First-principles data

## TaMo2S6 in Cmcm
r2SCAN meta-GGA results
volume: 19 Å3/atom

## Ag<sub>3</sub>PS<sub>4</sub> in C2
r2SCAN+rVV10 results
volume: 21 Å3/atom
expt.: Ag3PS4 (Pmn21): volume = 21.32 Å³/atom (diffraction)

## SrYMgFeO<sub>6</sub> in Pc
r2SCAN+U results
volume: 11 Å3/atom

## HoScNi in Pnma
r2SCAN meta-GGA results
volume: 21 Å3/atom

## CuAu<sub>2</sub>O<sub>4</sub> in I4<sub>1</sub>/a
r2SCAN+U results
volume: 15 Å3/atom

## monoclinic TaS<sub>3</sub>
vdW-DF3-opt2 results
volume: 19 Å3/atom
expt.: volume = 18.55 Å³/atom (293 K, diffraction)

## BaAg<sub>8</sub> in Imm2
r2SCAN meta-GGA results
volume: 23 Å3/atom

## SrB<sub>2</sub>O<sub>4</sub> in R-3c
r2SCAN+rVV10 results
volume: 12 Å3/atom
expt.: SrB2O4 (Pbcn): volume = 12.26 Å³/atom (293 K, diffraction)

## Sc<sub>4</sub>Nb<sub>5</sub>C<sub>4</sub>N<sub>5</sub> in I4mm
r2SCAN meta-GGA results
volume: 11 Å3/atom

## MgZr<sub>4</sub>N<sub>6</sub> in C2/c
r2SCAN meta-GGA results
volume: 13 Å3/atom

## CuMn<sub>2</sub>P<sub>2</sub>N<sub>5</sub> in Cmc2<sub>1</sub>
r2SCAN+U results
volume: 11 Å3/atom

## TaNb<sub>2</sub>Ga in P4<sub>2</sub>/mmc
GGA-PBEsol results
volume: 17 Å3/atom